Ni₂CoPd in F-43m by PBE → density of states within about 0.2 eV of the Fermi level 1.362 states/eV per atom, mean Fermi velocity 2.167 10⁵ m/s, spin polarisation near the Fermi level -79.17 %, largest spin moment on one atom 2.078 μB
Ti₂ZrPb₃O₉ in P4mm, (001) in-plane biaxial strain of +1.5% by PBEsol → calculated smallest direct gap 1.829 eV
NbRh3 in Pm-3m by PBE → volume 14.8 Å³/atom [lab value: volume = 14.43 Å³/atom (diffraction)]
ScAlO3 in R3c, at 2 GPa by r2SCAN → calculated smallest direct gap 5.444 eV
KHgSb in P63/mmc, -3% uniaxial strain along [1-100] by PBEsol → mean transverse strain 1.237 %
Sn2BiTaO6 in R-3 by r2SCAN → formation energy -1.84 eV/atom
CrWP₂Cl₂ in P-6m2 by PBEsol (remark: doubtful: it includes the strain energy of another functional's geometry) → formation energy -0.04 eV/atom
Sc4HfGeSi2O14 in Cm, on the lattice of In4HfGeSi2O14 by WC → calculated smallest direct gap 4.126 eV
NiPdPtRu in Pmmm, +3% shear deformation between [001] and [010] by LDA (remark: doubtful) → mean Fermi velocity 3.076 10⁵ m/s
W₄CS in I-4m2 by PBEsol → density of states within about 0.2 eV of the Fermi level 0.593 states/eV per atom
GeHfO₄ in Cmmm by PBE → electron effective mass 0.32 m_e
AlCoMnNb in F-43m by SevenNet-l3i5 (machine-learned potential) → formation energy -0.35 eV/atom
Mg5ZnO6 in Cmmm, at 12 GPa by r2SCAN → calculated band gap 3.93 eV
Nb₃TaN₄ in C2/m by r2SCAN → lattice constant a 10.32 Å, lattice constant b 3.096 Å, lattice constant c 5.477 Å, density 9.915 g/cm³, mean distance to the nearest neighbour 2.153 Å, β of the conventional cell 99.32 °
Ga₃P₂As in Imm2, under uniaxial strain of +2.4% in the [001] direction, other dimensions fixed by PBE → hole mass (harmonic mean over directions) 0.128 m_e, energy relative to the unstrained cell 4.153 meV/atom, uniaxial stress, positive in tension 2.706 GPa
Ti₂N₂O in Imm2, in the Ge₂N₂O lattice by PBEsol → mean distance from the Ti site to its 4 nearest neighbours 1.854 Å